Calculated properties

At the PBE level, a (111) slab of indium (In) in Fm-3m, cubic (film 8.3 angstroms in thickness) (remark: doubtful) shows a DOS within ~0.2 eV of E_F of 0.602 states/eV per atom.
According to r2SCAN, a neutral O vacancy (site 1 of 2) in ScGaAl2O6 in R3 (40-atom cell) has a mean outward relaxation of the nearest neighbours around the defect of -0.050 Å and a maximum atomic displacement in the host lattice of 0.231 Å.
According to PET-OMAD-S (machine-learned potential), tetragonal tungsten(VI) oxide in P4/ncc, tetragonal has a volume per atom of 13.7 Å^3/atom. As measured, WO3 (P4/ncc) has a volume of 13.74 Å³/atom (diffraction).
At the HSE06 level, a (110) slab of beta-gallium nitride (film 6.4 angstroms in thickness) shows an EA of 3.88 eV. As measured, GaN (P63mc) has an electron affinity of 4.1 eV.